Simulation summary

formula  space group  case  functional  remark  result  experiment
Sc2AlP3  P-6m2  -  GGA-PBEsol  -  cell volume per atom 17.8 A^3/atom  -
Ge  -  -  AM05  -  electronic DOS in a window of about ±0.2 eV centered on the Fermi energy 0.016 states/eV per atom  -
Na4MnAuO5  Cmcm  -  PBE+U  -  maximum local spin moment 3.740 μ_B  -
tetragonal Fe2As  -  -0.75% biaxial strain in the (001) plane  PET-OMat-S (machine-learned potential)  -  cell volume per atom 13.2 A^3/atom  unstrained Fe2As (P4/nmm): volume = 13.10 Å³/atom (diffraction)
SrSnO3  Imma  -4.5% biaxial strain in the (001) plane, other dimensions held  GGA-PBEsol  without LO-TO splitting  ω_max(Γ) 834 cm⁻¹  -
Ba2YGaTe5  Cmc2_1  -1.2% uniaxial strain along [001]  GGA-PBE  -  theoretical direct gap Eg,dir 0.311 eV  unstrained Ba2YGaTe5 (Cmc21): band gap = 1.08 eV (powder, diffuse reflectance)
Fe5Co3Pt2  P4/mmm  -  PET-OMat-S (machine-learned potential)  -  bulk elastic modulus 191 GPa  -
LiCH3O3  Pna2_1  -1.5% biaxial strain in the (001) plane, other dimensions held  MACE-MPA-0+D3(BJ) (machine-learned potential)  -  lowest ω_opt(Γ) (< 0 if imaginary) 40.64 cm⁻¹  -
Ga4SbAs3  P3m1  -  PET-MAD-S 1.6 (machine-learned potential)  -  cell volume per atom 24.3 A^3/atom  -
Ni2GeSi  Pmc21  +2% uniaxial strain along [001]  GGA-PBE  -  electronic DOS in a window of about ±0.2 eV centered on the Fermi energy 0.312 states/eV per atom; uniaxial tensile stress (negative in compression) 3.275 GPa  -
Mn2OS  P2_1/m  -2.4% biaxial strain in the (100) plane, other dimensions held  GGA-PBEsol  -  maximum local spin moment 3.841 μ_B; average in-plane stress (tensile positive) -5.973 GPa  -
ScLuBiAlO6  R3  -  GGA-PBE  -  cell volume per atom 12.5 A^3/atom  -
Cu10Hg2Sb4S13  I-42m  +1% biaxial strain in the (001) plane  GGA-PBEsol  -  lattice constant a 10.39 Å; c-axis length 10.52 Å; crystallographic density Dx 5.677 g cm⁻³; average nearest-neighbour interatomic distance 2.304 Å; minimum first-shell coordination distance d_min of Cu 2.237 Å; longest Cu bond length in the first coordination shell 2.293 Å  -
hübnerite (MnWO4)  -  spins ferromagnetic  PBE0  -  magnetic moment 0.83 μB/atom  -
NaCl-type NaI  -  -  GGA-PBEsol  -  theoretical VBM–CBM gap 3.59 eV  band gap = 5.9 eV (at an uncertain temperature)
alpha-B2O3  P3_121  -  PW91  doubtful  mh* (harmonic average over directions) 3.408 m₀  -
YW6P4Cl4  P-1  -2.4% uniaxial strain along [010]  PET-MAD-S 1.6 (machine-learned potential)  -  cell volume per atom 18.7 A^3/atom  -
Mg6WTeO12  R-3  -  PET-OMAD-S (machine-learned potential)  -  cell volume per atom 11.2 A^3/atom  -
eta′-Cu6Sn5  -  -1% biaxial strain in the (001) plane  PET-MAD-S 1.6 (machine-learned potential)  -  strain energy Es 1.640 meV per atom; average in-plane stress (tensile positive) -1.510 GPa  -
In2Ga2SSe3  P3m1  +3% biaxial strain in the (0001) plane  PBE+D3(BJ)  -  lowest ω_opt(Γ) (< 0 if imaginary) 19.09 cm⁻¹  -
BiAlO3  R3m  -1% biaxial strain in the (0001) plane  HSE06@PBE  -  theoretical VBM–CBM gap 4.01 eV  -
cubic perovskite BaTiO3  -  +1% uniaxial strain along [001]  DFT-LDA  doubtful: the differences between the cells may be largely numerical noise or rounding  me* 0.54 m₀  unstrained BaTiO3 (P4mm): electron mass = 6.5 m_e
PtAl2  Fm-3m  on the lattice of PtIn2  LDA (VWN)  -  electronic DOS in a window of about ±0.2 eV centered on the Fermi energy 0.456 states/eV per atom; mean Fermi velocity ⟨vF⟩ 9.210 10⁵ m/s  -
ordered Na2Si0.5Ge0.5O3  Cm  at 9 GPa  PET-OMat-S (machine-learned potential)  -  cell volume per atom 12.3 A^3/atom  -
CsCuBr3  C222_1  -  GGA-PBEsol  -  enthalpy of formation -1.07 eV per atom  -
willemite-II Si3N4  -  at 8 GPa  GGA-PBEsol  -  lattice constant a 6.394 Å; crystallographic density Dx 3.564 g cm⁻³; average nearest-neighbour interatomic distance 1.732 Å; minimum first-shell coordination distance d_min of N 1.732 Å; longest N bond length in the first coordination shell 1.732 Å; change in cell volume -2.877 %  Si3N4 (phase not stated) at ambient pressure: density = 3.1 g/cm³ (bulk)
ordered Zr0.75Ti0.25Se2  P-43m  -  HSEsol  -  theoretical VBM–CBM gap 1.04 eV  -
ordered In0.375Al0.625As  P3m1  -  r²SCAN  -  enthalpy of formation -0.51 eV per atom  -
K2Si2O5  I4_1/a  -  GGA-PBEsol  -  me* 0.52 m₀  -
YHgCr3O8  P6_3mc  -  PBE+U  -  cell volume per atom 12.7 A^3/atom  -
ordered Zr1.5Ti0.5O3Se  Pm  at 6 GPa  r²SCAN  -  lattice constant a 5.730 Å; unit-cell parameter b 3.485 Å; c-axis length 8.621 Å; crystallographic density Dx 5.555 g cm⁻³; average nearest-neighbour interatomic distance 2.094 Å; minimum first-shell coordination distance d_min of Ti 1.893 Å  -
Li2As3  C2/m  -  PBE+D3(BJ)  -  mh* (harmonic average over directions) 0.541 m₀  -